Simulation summary

formula, space group, theory, volume [Å³/atom], lab value
In4AlP4As, "R3m, no. 160", PET-OMAD-S (machine-learned potential), 24.9, -
B2 PtAl, -, GGA-PBE, 14.7, -
layered hexagonal aluminum nitride, "P63/mmc, no. 194", PET-OMat-S+D3(BJ) (machine-learned potential), 9.7, AlN (P63mc): volume 10.43 Å³/atom (diffraction)
Cu2SeBr, R3m, MACE-MPA-0 (machine-learned potential), 22.6, -